[PBE] Ni2Pd (C2/c, #15): net moment = 0.6 μB per atom
[MACE-MPA-0 (machine-learned potential)] Chevrel-phase BaMo6S8, -1% isotropic strain within the (0001) plane: energy relative to the unstrained cell = 1.074 meV/atom, mean in-plane stress, positive in tension = -0.892 GPa
[PET-MAD-S 1.6 (machine-learned potential)] ordered Hf0.4Zr0.6N (R-3m, #166), +3% biaxial strain in (0001), no Poisson relaxation: energy relative to the unstrained cell = 31.43 meV/atom, mean in-plane stress, positive in tension = 13.40 GPa
[PET-MAD-S 1.6 (machine-learned potential)] ordered Si2.5GeSn0.5C (R3m, #160): energy of formation = 0.5 eV per atom
[PBE] ordered PtSi0.5Ge0.5 (Pmc21, #26), uniaxially strained by +1.5% along [100]: calculated band gap = 0.0 eV
[PBE] Co7Fe2Ni (P3m1, #156), +1.5% isotropic strain within the (0001) plane: lattice constant a = 2.529 Å, lattice constant c = 20.30 Å, density = 8.608 g/cm³, mean distance to the nearest neighbour = 2.474 Å, shortest distance from Ni to its first shell of neighbours = 2.489 Å, longest distance from Ni to its first shell of neighbours = 2.529 Å
[PBEsol] AsTe (P63/mmc, #194), NiAs-type before relaxation (remark: doubtful): energy relative to the rocksalt structure = 98.26 meV/atom
[PBEsol] ThZr2O6 (C2/m) (remark: doubtful): hole mass (harmonic mean over directions) = 1.212 m_e
[PBE] ScTaO4 (scandium orthotantalate) (P-4m2, #115) (remark: doubtful: it includes the strain energy of another functional's geometry): energy of formation = -3.0 eV per atom
[r2SCAN] InPb2NbO6 (P4/mmm) (remark: doubtful: it includes the strain energy of another functional's geometry): energy of formation = -1.9 eV per atom
[PET-OMAD-S (machine-learned potential)] Ag2Ge2O3 (R-3m), at 3 GPa: lowest optical phonon at the zone centre (negative if imaginary) = -148.0 cm⁻¹
[PBE] Al4BN6Sc (P3m1, #156): volume = 11 Å³ per atom
[PBE+U] Cr2CuMn2O8 (Cmce, #64): largest spin moment on one atom = 4.170 μB
[AM05] hcp metallic silver: bulk modulus = 113 GPa [lab value: Ag (Fm-3m): bulk modulus 101.2 GPa (single crystal, from literature single-crystal elastic constants)]
[PBE] Hg3S2Se (P3m1, #156): lowest optical phonon at the zone centre (negative if imaginary) = 20.33 cm⁻¹
[PBEsol] WMo2Si6 (C222), -3% uniaxial strain along [010]: volume = 13 Å³ per atom
[PET-MAD-S 1.6 (machine-learned potential)] CaPSbZn2 (Pmmm, #47) (remark: without LO-TO splitting): top optical phonon = 314 cm⁻¹
[LDA] Si (elemental silicon) (Ia-3, #206) (remark: doubtful): lowest optical phonon at the zone centre (negative if imaginary) = 147.5 cm⁻¹
[PBEsol] In2N5Sc2Y (P1, #1): bulk modulus = 186 GPa
[LAK] sarcopside-type Ni3P2O8 (P21/c), +3% uniaxial strain along [010], other dimensions held: largest spin moment on one atom = 1.745 μB
[PBE+U] Ag2CrMn3O8 (R-3m): largest spin moment on one atom = 3.800 μB
[MS2] BiSbTe3 (Immm, #71) (remark: doubtful: it includes the strain energy of another functional's geometry): energy of formation = 0.0 eV per atom
[PBEsol] gamma-CuTi-type AgZr: energy of formation = -0.2 eV per atom
[PBE] ordered InAs0.4Sb0.6 (R3m, #160), under an applied pressure of 1 GPa: volume = 33 Å³ per atom